Computed values

r2SCAN meta-GGA predicts that the chalcopyrite CdSiAs2 (110) surface (d_slab = 4.2 Å) (remark: doubtful: it includes the strain energy of another functional's geometry) has a surface energy σ of 0.54 J m⁻².
HSE06@PBE predicts that HfSSe (space group P3m1) has a theoretical largest energy gap near the Fermi level of 1.338 eV and a theoretical HOMO-LUMO gap of 1.338 eV.
HSE06@PBE predicts that a two-dimensional structure of ordered InSe0.5S0.5 (space group R3m) (thickness 1 layer) (remark: doubtful) has a conduction band minimum below the vacuum level of 4.33 eV.
PBE+D3(BJ) predicts that As substituting for Se in WSeTe (space group P63mc) (1 in 8) has a ΔE_sub of 1.28 eV.
revPBE predicts that the MnVP (100) surface (space group P4/nmm) (d_slab = 3.5 Å) (remark: doubtful) has a magnetic moment of 0.96 Bohr magnetons per atom.
SevenNet-0 (machine-learned potential) predicts that TiZrBa2O6 (space group P4/mmm) has an atomic volume of 14.3 A^3/atom.
WC predicts that the TiSi (100) surface (space group Cmmm) (d_slab = 9.1 Å) has a surface energy σ of 1.85 J m⁻².
MACE-MPA-0 (machine-learned potential) gives alpha-HAlO2 an atomic volume of 7.6 A^3/atom. In the lab, it shows a volume of 7.38 Å³/atom (diffraction).
DFT-LDA predicts that a lanthanum atom occupying a thorium lattice site (LaTh) in SnPdTh (space group F-43m) (1 in every 8 substituted) has a theoretical largest energy gap near the Fermi level of 0.326 eV and a theoretical HOMO-LUMO gap of 0.000 eV.
DFT-LDA gives a silicon atom occupying an antimony lattice site (SiSb) in In3P2Sb (space group P3m1) (1 in every 4 substituted) (remark: doubtful: the moment doesn't fit the electron count, so bands are partly filled on this k-mesh) a theoretical HOMO-LUMO gap of 0.000 eV.
LAK predicts that a neutral oxygen-site vacancy (VO) (3-fold site) in GaInAl2O6 (space group R3) (40-atom simulation cell, with respect to the elemental phases) (remark: doubtful: it includes the strain energy of another functional's geometry) has a formation energy E_f of 6.23 eV.
SevenNet-0 (machine-learned potential) predicts that the ordered Hg0.2Mg0.8Te (100) surface (space group I-4) (d_slab = 20.4 Å) has a surface energy σ of 0.42 J m⁻².
GGA-PBEsol predicts that the (110) surface plane of thortveitite (Sc2Si2O7) (d_slab = 15.2 Å) has a theoretical band gap of 4.09 eV.
BLYP gives a two-dimensional structure of Zr2S2SeTe (remark: doubtful) a conduction band minimum below the vacuum level of 4.70 eV.
optB86b-vdW predicts that VTaP2 (space group Imm2) has an average band velocity magnitude at E_F of 2.555 10⁵ m/s.
PET-OMat-S (machine-learned potential) gives TiCsBr3 (space group P63/mmc) an atomic volume of 33.4 A^3/atom. As measured, it has a volume of 32.27 Å³/atom (diffraction).